Computed values

| formula | symmetry | system | method | remark | calculated band gap [eV] | measured |
|---|---|---|---|---|---|---|
| Rb2SiS3 | C2/m, no. 12 | - | HSE06 hybrid DFT | - | 3.92 | - |
| Y3ZrO6 | R-3, no. 148 | - | r²SCAN+rVV10 | - | 0.16 | - |
| P2Te2O9 | Cc, no. 9 | - | HSE06 hybrid DFT | - | 5.19 | band gap = 4.3 eV |
| Y3ONS2 | C2/m, no. 12 | - | HSE06 hybrid DFT | - | 3.26 | - |
| HfSi2O6 | C2/c | - | HSE06 hybrid DFT | - | 7.45 | - |
| Na4BaGe2Si10B2O30 | P-1 | - | HSE06 hybrid DFT | - | 6.25 | - |
| La3GaSe2 | Immm, no. 71 | - | HSE06 hybrid DFT | - | 0.00 | - |
| TlHfF5 | P2_1/c, no. 14 | - | r2SCAN meta-GGA | - | 5.16 | - |
| KNd2AgS4 | Cmcm, no. 63 | - | an optimally tuned hybrid | 4f levels left out | 2.65 | - |
| InGa2AlO6 | C2/c, no. 15 | - | G0W0 with spin-orbit coupling | - | 4.58 | - |
| SrB2S4 | R-3, no. 148 | - | HSE06 hybrid DFT | - | 3.94 | - |
| chalcopyrite BeGeAs2 | - | start: r²SCAN | GW (G0W0 from r²SCAN) | - | 1.53 | - |